Computed values

1T-hafnium diselenide (P-3m1, #164) / r²SCAN+rVV10 / V/N 25 A^3/atom
SeTeW, freestanding sheet, uniaxial strain εxx = +2.25%, x ∥ shortest lattice vector / GGA-PBEsol (remark: doubtful) / electron affinity 4.0 eV
Sn2GeSi3N8 (Pm) / GGA-PBE (remark: doubtful) / hole conductivity effective mass (directional harmonic mean) 1.810 m_0
HfO6Sr2Ti (I4/m, #87) / GGA-PBEsol / V/N 13 A^3/atom
Mg4O7Zn3 (R-3m, #166), (0001)-plane biaxial strain: +1.2% / rigid-ion Morse (force field) / V/N 9 A^3/atom
NbSe8W3 (P-6m2, #187) / r²SCAN+rVV10 / enthalpy of formation -0.7 eV atom⁻¹
BN2Na3 (P21/c, #14), (100)-plane biaxial strain: +1.6% / GGA-PBEsol / calculated minimum direct band gap 1.776 eV
Co6MoO16Sr4 (Fmm2, #42) / PBE+U / enthalpy of formation -2.1 eV atom⁻¹
Al2NiRu (P4/mmm, #123) / GGA-PBEsol / density of electronic states g(E) within roughly 0.2 eV on either side of the Fermi level 0.352 states/eV per atom / average vF 5.287 10⁵ m/s
Co5NiRu2 (P4/mmm, #123) / GGA-PBEsol / enthalpy of formation 0.1 eV atom⁻¹
YScN2 (C2/m), -0.8% uniaxial strain along [100] / GGA-PBEsol / largest Y–ligand distance in the first coordination shell 2.427 Å / strain averaged over the two transverse directions 0.167 %
tetragonal germanium oxide, (001)-plane biaxial strain: -1% / r²SCAN / V/N 9 A^3/atom; vs measured: unstrained GeO2 (P42/mnm): volume 9.23 Å³/atom (diffraction)